Computed values

According to HSE06 hybrid DFT, C5NbSi2Ti2 in P3m1, no. 156 has an energy of formation of -0.08 eV/atom. At the r2SCAN meta-GGA level, ScAgV2O7 in C2 (-0.8% uniaxial strain along [100]) shows a volume of 13.7 Å³/atom. According to DFT (PBEsol), ZrTa3O6 in R-3 has a volume of 13.8 Å³/atom. At the DFT (PBEsol) level, MnNi6Zn in P-6m2, no. 187 (-3.6% uniaxial strain along [1-100]) shows a net moment of 0.69 μB/atom. According to DFT (PBEsol), Cr2NiS4 in C2/m, no. 12 has a lattice constant a of 11.85 Å, a lattice constant b of 3.330 Å, a lattice constant c of 5.754 Å, a density of 4.766 g/cm³, a mean distance to the nearest neighbour of 2.305 Å and a β of the conventional cell of 116.7 °. When it is measured, b = 3.405 Å (1.8 K, powder neutron diffraction, on the paper's own axes). According to DFT (PBEsol), Pd2Ta in Immm, no. 71 has an energy of formation of -0.49 eV/atom. At the BLYP level, AlCu9NiRu in P3m1, no. 156 shows a density of states within about 0.4 eV of the Fermi level of 0.600 states/eV per atom. According to SevenNet-l3i5 (machine-learned potential), La2TiZnSb2O2 in P-4m2 (remark: without LO-TO splitting) has a top optical phonon of 375 cm-1.